Relaxed structures from a DFT study of Nb on Zr's site in ZrO2 (P21/c)

They can include metastable forms and reference structures, such as a clean host or a free molecule. Learned potentials proposed many of the starting structures, and made any amorphous part.

A periodic cell (NbO48Zr23, charge -3), relaxed in r2SCAN with forces of up to 0.15 eV/Å left:
72
Lattice="6.0144 -5.2253 -5.2696 6.0144 5.2253 -5.2696 3.4302 0 10.5104" pbc="T T T"
O 8.488 0.8 -7.026
Zr 10.318 -0.239 -6.82
Zr 7.33 2.39 -6.368
Zr 7.385 -2.884 -6.33
O 9.089 -1.767 -6.061
O 10.931 1.255 -5.326
O 6.452 3.939 -5.265
O 6.287 -1.264 -5.146
O 11.442 -1.279 -5.144
O 8.087 -3.474 -4.434
O 8.08 1.753 -4.423
Zr 9.781 -2.416 -4.178
Zr 9.801 2.861 -4.164
Zr 4.744 -2.445 -4.146
Nb 6.73 -4.991 -3.697
Zr 6.912 0.22 -3.733
Zr 12.062 0.212 -3.733
O 8.673 -0.835 -3.447
O 5.353 1.329 -2.739
O 10.494 1.355 -2.734
O 5.118 -3.844 -2.626
O 5.867 -1.328 -2.507
O 10.987 -1.337 -2.503
O 5.914 3.815 -2.54
O 7.578 -4.388 -1.841
O 2.545 0.837 -1.835
O 7.679 0.858 -1.796
O 12.838 0.878 -1.826
Zr 4.268 -0.239 -1.544
Zr 9.402 -0.223 -1.526
Zr 14.616 -0.215 -1.527
Zr 6.458 -2.849 -1.108
Zr 6.465 2.383 -1.11
O 3.126 -1.8 -0.851
O 8.228 -1.764 -0.829
O 8.207 3.492 -0.814
O 4.914 1.25 -0.115
O 10.058 1.27 -0.123
O 5.417 -1.268 0.118
O 10.547 -1.27 0.117
O 7.262 -3.509 0.81
O 7.25 1.723 0.817
O 12.382 1.728 0.807
Zr 8.982 -2.407 1.098
Zr 8.98 2.844 1.085
Zr 6.053 0.225 1.53
Zr 11.231 0.207 1.573
O 7.777 -0.895 1.805
O 2.605 -0.845 1.783
O 7.789 4.341 1.816
O 12.878 -0.92 1.862
O 9.663 -3.906 2.483
O 4.483 1.349 2.524
O 9.602 1.345 2.511
O 4.955 -1.341 2.739
O 10.151 3.871 2.669
O 10.086 -1.377 2.751
O 6.82 0.876 3.434
Zr 3.341 -0.214 3.678
Zr 8.556 -0.239 3.74
Zr 5.632 -2.84 4.169
Zr 5.646 2.397 4.174
O 7.344 -1.728 4.441
O 7.389 3.496 4.421
O 9.146 -3.886 5.088
O 9.184 1.241 5.149
O 4.041 1.267 5.125
O 4.534 -1.26 5.342
O 6.391 1.775 6.061
Zr 8.22 2.943 6.308
Zr 5.248 0.224 6.749
O 6.974 -0.861 7.035

A periodic cell (NbO48Zr23, charge -3), relaxed in HSE06 with forces of up to 0.22 eV/Å left:
72
Lattice="6.0144 -5.2253 -5.2696 6.0144 5.2253 -5.2696 3.4302 0 10.5104" pbc="T T T"
O 8.491 0.809 -7.042
Zr 10.321 -0.225 -6.834
Zr 7.344 2.388 -6.379
Zr 7.399 -2.883 -6.333
O 9.085 -1.746 -6.05
O 10.956 1.254 -5.323
O 6.436 3.897 -5.282
O 6.277 -1.261 -5.138
O 11.43 -1.278 -5.141
O 8.109 -3.473 -4.47
O 8.1 1.735 -4.442
Zr 9.773 -2.411 -4.188
Zr 9.797 2.863 -4.162
Zr 4.759 -2.467 -4.15
Nb 6.675 -4.998 -3.702
Zr 6.917 0.224 -3.734
Zr 12.068 0.214 -3.725
O 8.661 -0.857 -3.426
O 5.374 1.322 -2.743
O 10.506 1.356 -2.736
O 5.083 -3.822 -2.593
O 5.871 -1.328 -2.498
O 10.977 -1.336 -2.491
O 5.882 3.791 -2.513
O 7.591 -4.354 -1.838
O 2.563 0.853 -1.85
O 7.697 0.881 -1.815
O 12.845 0.897 -1.842
Zr 4.27 -0.245 -1.556
Zr 9.403 -0.222 -1.525
Zr 14.61 -0.215 -1.522
Zr 6.466 -2.848 -1.098
Zr 6.472 2.373 -1.104
O 3.121 -1.787 -0.833
O 8.217 -1.738 -0.806
O 8.204 3.499 -0.804
O 4.926 1.25 -0.122
O 10.069 1.271 -0.129
O 5.399 -1.264 0.131
O 10.532 -1.273 0.127
O 7.273 -3.518 0.803
O 7.26 1.712 0.808
O 12.396 1.699 0.789
Zr 8.978 -2.408 1.1
Zr 8.98 2.849 1.083
Zr 6.062 0.225 1.533
Zr 11.232 0.204 1.574
O 2.602 -0.869 1.812
O 7.768 -0.904 1.821
O 7.781 4.327 1.831
O 12.841 -0.948 1.891
O 9.687 -3.911 2.47
O 4.495 1.345 2.505
O 9.615 1.344 2.501
O 4.941 -1.337 2.745
O 10.141 3.871 2.672
O 10.067 -1.375 2.759
O 6.824 0.888 3.423
Zr 3.325 -0.211 3.667
Zr 8.548 -0.241 3.743
Zr 5.639 -2.837 4.175
Zr 5.65 2.392 4.177
O 7.367 3.521 4.439
O 7.335 -1.709 4.454
O 9.141 -3.864 5.048
O 9.215 1.245 5.129
O 4.055 1.271 5.111
O 4.524 -1.262 5.349
O 6.395 1.755 6.04
Zr 8.224 2.968 6.306
Zr 5.259 0.221 6.747
O 6.966 -0.885 7.058

A periodic cell (NbO48Zr23, charge -3), relaxed in HSE06 with forces of up to 0.15 eV/Å left:
72
Lattice="6.0144 -5.2253 -5.2696 6.0144 5.2253 -5.2696 3.4302 0 10.5104" pbc="T T T"
O 8.495 0.823 -7.047
Zr 10.312 -0.228 -6.826
Zr 7.339 2.39 -6.371
Zr 7.393 -2.878 -6.336
O 9.073 -1.742 -6.048
O 10.96 1.255 -5.327
O 6.399 3.91 -5.241
O 6.273 -1.258 -5.137
O 11.427 -1.277 -5.144
O 8.123 -3.472 -4.481
O 8.108 1.73 -4.444
Zr 9.782 -2.402 -4.19
Zr 9.803 2.856 -4.162
Zr 4.761 -2.458 -4.144
Nb 6.758 -4.967 -3.679
Zr 6.914 0.228 -3.733
Zr 12.072 0.216 -3.729
O 8.657 -0.862 -3.423
O 5.37 1.321 -2.744
O 10.508 1.353 -2.739
O 5.106 -3.839 -2.611
O 5.87 -1.32 -2.494
O 10.974 -1.331 -2.495
O 5.863 3.817 -2.538
O 12.849 0.9 -1.85
O 7.619 -4.346 -1.826
O 2.559 0.861 -1.848
O 7.702 0.897 -1.823
Zr 4.265 -0.244 -1.555
Zr 9.401 -0.221 -1.525
Zr 14.599 -0.228 -1.512
Zr 6.469 -2.842 -1.104
Zr 6.471 2.381 -1.116
O 3.108 -1.777 -0.823
O 8.213 -1.728 -0.799
O 8.201 3.508 -0.801
O 4.933 1.257 -0.131
O 10.072 1.272 -0.132
O 5.396 -1.264 0.129
O 10.533 -1.271 0.126
O 7.274 -3.513 0.801
O 7.259 1.71 0.793
O 12.409 1.694 0.782
Zr 8.978 -2.406 1.102
Zr 8.977 2.846 1.086
Zr 6.063 0.226 1.526
Zr 11.232 0.212 1.567
O 2.62 -0.871 1.822
O 7.768 -0.904 1.822
O 7.779 4.321 1.833
O 12.849 -0.946 1.881
O 9.681 -3.906 2.473
O 4.493 1.342 2.499
O 9.618 1.346 2.498
O 4.955 -1.344 2.747
O 10.135 3.865 2.686
O 10.069 -1.372 2.757
O 6.824 0.89 3.415
Zr 3.345 -0.222 3.678
Zr 8.546 -0.243 3.738
Zr 5.645 -2.843 4.172
Zr 5.633 2.382 4.168
O 7.348 3.498 4.426
O 7.339 -1.709 4.459
O 9.157 -3.897 5.086
O 9.213 1.243 5.124
O 4.043 1.267 5.11
O 4.528 -1.271 5.359
O 6.378 1.729 6.028
Zr 8.174 2.931 6.292
Zr 5.243 0.215 6.758
O 6.959 -0.886 7.068

A periodic cell (NbO48Zr23, charge -3), relaxed in DD-RSH-CAM:
72
Lattice="6.0144 -5.2253 -5.2696 6.0144 5.2253 -5.2696 3.4302 0 10.5104" pbc="T T T"
O 8.504 0.833 -7.071
Zr 10.312 -0.218 -6.832
Zr 7.346 2.39 -6.38
Zr 7.414 -2.881 -6.338
O 9.069 -1.712 -6.028
O 10.978 1.255 -5.329
O 6.393 3.87 -5.266
O 6.259 -1.261 -5.126
O 11.414 -1.279 -5.129
O 8.129 -3.482 -4.505
O 8.122 1.707 -4.469
Zr 4.763 -2.478 -4.152
Zr 9.769 -2.408 -4.192
Zr 9.793 2.864 -4.157
Nb 6.681 -4.997 -3.71
Zr 6.924 0.223 -3.739
Zr 12.075 0.217 -3.726
O 8.646 -0.885 -3.398
O 5.396 1.316 -2.759
O 10.522 1.352 -2.748
O 5.092 -3.826 -2.592
O 5.861 -1.328 -2.486
O 10.964 -1.33 -2.479
O 5.842 3.797 -2.499
O 7.61 -4.328 -1.853
O 2.584 0.879 -1.874
O 12.862 0.919 -1.867
O 7.717 0.91 -1.843
Zr 4.266 -0.25 -1.556
Zr 9.399 -0.225 -1.522
Zr 14.604 -0.217 -1.514
Zr 6.477 -2.851 -1.1
Zr 6.477 2.372 -1.109
O 3.102 -1.764 -0.809
O 8.2 -1.71 -0.775
O 8.189 3.521 -0.779
O 4.946 1.253 -0.14
O 10.083 1.274 -0.142
O 5.382 -1.268 0.143
O 10.516 -1.274 0.139
O 7.291 -3.537 0.784
O 7.274 1.691 0.782
O 12.415 1.672 0.764
Zr 8.976 -2.405 1.105
Zr 8.977 2.853 1.087
Zr 6.063 0.225 1.528
Zr 11.236 0.203 1.564
O 2.597 -0.895 1.839
O 7.752 -0.924 1.848
O 12.824 -0.97 1.912
O 7.767 4.304 1.859
O 9.706 -3.911 2.456
O 4.509 1.343 2.49
O 9.634 1.343 2.486
O 10.127 3.875 2.686
O 10.052 -1.369 2.769
O 4.933 -1.339 2.76
O 6.838 0.911 3.399
Zr 3.32 -0.215 3.665
Zr 8.542 -0.246 3.749
Zr 5.643 -2.841 4.172
Zr 5.651 2.389 4.174
O 7.318 -1.689 4.479
O 7.342 3.548 4.468
O 9.153 -3.856 5.027
O 9.233 1.246 5.114
O 4.069 1.272 5.094
O 4.513 -1.268 5.366
O 6.406 1.729 6.014
Zr 8.206 2.972 6.314
Zr 5.264 0.22 6.749
O 6.952 -0.91 7.085

A periodic cell (NbO48Zr23, charge -3), relaxed in DD-RSH-CAM with forces of up to 0.11 eV/Å left:
72
Lattice="6.0144 -5.2253 -5.2696 6.0144 5.2253 -5.2696 3.4302 0 10.5104" pbc="T T T"
O 8.501 0.854 -7.073
Zr 10.275 -0.22 -6.802
Zr 7.336 2.398 -6.368
Zr 7.38 -2.875 -6.334
O 9.056 -1.719 -6.028
O 10.964 1.26 -5.339
O 6.367 3.895 -5.236
O 6.268 -1.256 -5.134
O 11.402 -1.277 -5.135
O 8.163 -3.499 -4.512
O 8.122 1.709 -4.467
Zr 9.789 -2.397 -4.184
Zr 9.808 2.849 -4.162
Zr 4.764 -2.455 -4.132
Nb 6.815 -4.966 -3.689
Zr 6.911 0.231 -3.737
Zr 12.084 0.222 -3.732
O 8.638 -0.886 -3.404
O 5.389 1.333 -2.751
O 10.524 1.347 -2.751
O 5.14 -3.895 -2.628
O 5.842 -1.3 -2.477
O 10.96 -1.333 -2.489
O 5.806 3.854 -2.501
O 2.569 0.894 -1.865
O 12.861 0.917 -1.871
O 7.661 -4.33 -1.85
O 7.717 0.922 -1.848
Zr 4.255 -0.24 -1.546
Zr 9.397 -0.224 -1.528
Zr 14.591 -0.237 -1.5
Zr 6.475 -2.849 -1.131
Zr 6.479 2.386 -1.123
O 3.086 -1.754 -0.796
O 8.199 -1.707 -0.785
O 8.191 3.523 -0.786
O 4.956 1.265 -0.142
O 10.08 1.273 -0.146
O 5.381 -1.268 0.142
O 10.518 -1.275 0.132
O 7.283 -3.531 0.773
O 7.272 1.694 0.769
O 12.414 1.672 0.762
Zr 8.97 -2.406 1.099
Zr 8.97 2.848 1.091
Zr 6.071 0.223 1.521
Zr 11.231 0.219 1.555
O 2.625 -0.894 1.845
O 7.759 -0.919 1.839
O 7.764 4.302 1.846
O 12.844 -0.94 1.895
O 9.691 -3.9 2.467
O 4.511 1.338 2.489
O 9.629 1.345 2.484
O 10.122 3.87 2.7
O 10.056 -1.366 2.763
O 4.95 -1.347 2.765
O 6.832 0.897 3.393
Zr 3.355 -0.226 3.692
Zr 8.54 -0.246 3.742
Zr 5.656 -2.847 4.176
Zr 5.635 2.376 4.161
O 7.335 3.487 4.432
O 7.339 -1.703 4.475
O 9.183 -3.908 5.102
O 9.227 1.245 5.112
O 4.054 1.266 5.101
O 4.515 -1.274 5.374
O 6.385 1.705 6.008
Zr 8.146 2.928 6.293
Zr 5.242 0.215 6.767
O 6.944 -0.894 7.1
